[r²SCAN] ScPdCoGa (F-43m) (remark: not the ground state; without LO-TO splitting): highest Γ-point phonon frequency = 264 cm⁻¹
[HSE06+D3] orthorhombic SiS2 (Ibam), -3% uniaxial strain along [100] (remark: without LO-TO splitting): highest Γ-point phonon frequency = 637 cm⁻¹ [measured: unstrained SiS2 (bulk chain structure of edge-sharing tetrahedra, Ibam): highest zone-centre phonon = 630 cm⁻¹ (Raman)]
[HSE06] Pt1 Si3 Sr1 (I4mm) (remark: without LO-TO splitting): highest Γ-point phonon frequency = 388 cm⁻¹
[PET-OMat-S (machine-learned potential)] B1 Y2 (R-3m), on the lattice of Y2C (remark: without LO-TO splitting): highest Γ-point phonon frequency = 451 cm⁻¹